With B3LYP, we obtain for HfTeF2 in #123 (-1% biaxial strain in the (001) plane) a theoretical band gap E_g of 0.81 eV. Calculations on ordered Sn0.5Ge0.5S0.25Se0.75 in #6 (+3% biaxial strain in the (001) plane) with revPBE yield a theoretical band gap E_g of 0.98 eV. With DFT (PBEsol), we obtain for PbHgSeTe in R3m (remark: doubtful: the gap is so narrow that the bands may be crossed or inverted) a theoretical band gap E_g of 0.14 eV. Calculations on 1T-hafnium diselenide in #164 (+3% biaxial strain in the (0001) plane) with GW (G0W0 from PBE) yield a theoretical band gap E_g of 1.12 eV. Measurements on unstrained HfSe2 (P-3m1) find a band gap of 1.1 eV. Calculations on NbTa2CN2 in #187 with DFT-LDA yield a theoretical band gap E_g of 0.00 eV. With DFT (PBE), we obtain for orthorhombic perovskite lanthanum yttrium oxide (started as Pnma) a theoretical band gap E_g of 4.42 eV. With DFT (PBEsol), we obtain for ordered InP0.5As0.5 in #6 (+1% biaxial strain in the (001) plane) (remark: doubtful: the gap is so narrow that the bands may be crossed or inverted) a theoretical band gap E_g of 0.02 eV. With DFT (PBEsol), we obtain for Na2TeO3 (sodium tellurite) in #28 a theoretical band gap E_g of 2.48 eV. With WC, we obtain for a two-dimensional structure of BiSbI6 (+1.6% biaxial strain in its plane) a theoretical band gap E_g of 2.28 eV. With HSE06 hybrid DFT, we obtain for LaYbAl2O6 in P-3m1 (on the lattice of YYbAl2O6) (remark: 4f levels left out) a theoretical band gap E_g of 5.57 eV. With WC, we obtain for PdPtTe2 in P-3m1 a theoretical band gap E_g of 0.00 eV. With DFT (PBEsol), we obtain for BaMnO3 (barium manganite) in #160 (+3% biaxial strain in the (0001) plane) a theoretical band gap E_g of 1.32 eV. Calculations on zinc-blende magnesium oxide with GW (G0W0 from PBE) yield a theoretical band gap E_g of 5.56 eV. In the lab, MgO (rock-salt, Fm-3m) shows a band gap of 7.8 eV (approximate). Calculations on ordered W0.5Mo0.5Se0.5S0.5Te in #156 (-1.6% uniaxial strain along [11-20]) with HSE06 hybrid DFT yield a theoretical band gap E_g of 0.98 eV. With HSE06 hybrid DFT, we obtain for LaLuSc2O6 in P-3m1 (+1% biaxial strain in the (0001) plane, other dimensions held) a theoretical band gap E_g of 4.81 eV. Calculations on LiTlSnSb2 in #115 with WC yield a theoretical band gap E_g of 0.00 eV. With DFT (PBE), we obtain for Al2O3 in Pnma a theoretical band gap E_g of 4.32 eV. In experiments on Al2O3 (phase not stated), the band gap is 8.8 eV (direct). With HSE06@PBE, we obtain for InAlO3 in #167 (on the lattice of LaAlO3) a theoretical band gap E_g of 3.10 eV. With DFT (PBE), we obtain for Al4NP2Sb in #115 (remark: doubtful: the gap is so narrow that the bands may be crossed or inverted) a theoretical band gap E_g of 0.10 eV. Calculations on YSc4InN6 in #38 with rSCAN yield a theoretical band gap E_g of 1.44 eV. Calculations on beta-indium monoselenide (-0.8% biaxial strain in the (0001) plane) with DFT (PBEsol) yield a theoretical band gap E_g of 0.41 eV. When InSe (P63/mmc) is measured, the band gap is 1.34 eV (as the energy of the lowest free exciton, at 17 K, by optical absorption, on a single crystal). Calculations on zinc-blende AlP in F-43m (+1.6% uniaxial strain along [110], other dimensions held) with GW (G0W0 from PBE) yield a theoretical band gap E_g of 2.26 eV. Experimentally, unstrained AlP (F-43m) has a band gap of 2.45 eV (300 K). With DFT (PBEsol), we obtain for TiPtAl2 in #31 a theoretical band gap E_g of 0.00 eV. Calculations on TiBi in Fm-3m (on the lattice of ScBi) with DFT (PBEsol) yield a theoretical band gap E_g of 0.00 eV. Calculations on TiO2 (titanium dioxide) in #227 (+1.2% biaxial strain in the (001) plane) with PBE+U yield a theoretical band gap E_g of 3.46 eV. Experiment gives unstrained TiO2 (phase not stated) a band gap of 3.1 eV (approximate). With HSE06@PBE, we obtain for K2ClBr in R-3m (-0.5% biaxial strain in the (0001) plane) a theoretical band gap E_g of 5.71 eV. With DFT-LDA, we obtain for Mo2Se3Te in P3m1 (+0.75% uniaxial strain along [0001]) a theoretical band gap E_g of 0.55 eV. When Mo2Se3Te (alloy, P63/mmc) is measured, the optical gap is 1.42 eV (1 layer, photoluminescence peak). Calculations on Zr3NbO8 in #47 with rSCAN yield a theoretical band gap E_g of 0.00 eV. With GW (G0W0 from PBE), we obtain for polar orthorhombic zirconia (-1% biaxial strain in the (001) plane) a theoretical band gap E_g of 5.39 eV. Measurements on ZrO2 (phase not stated) find a band gap of 5.8 eV (gate oxide). Calculations on HfSi6C7 in #160 with GFN1-xTB (tight binding) yield a theoretical band gap E_g of 1.51 eV. With r2SCAN meta-GGA, we obtain for rock-salt SnTe in Fm-3m (+3% biaxial strain in the (001) plane) a theoretical band gap E_g of 0.24 eV. Experiment gives unstrained SnTe (Fm-3m) a band gap of 0.18 eV. With GW (G0W0 from PBE), we obtain for Li2BiNbO6 in R3 a theoretical band gap E_g of 2.67 eV.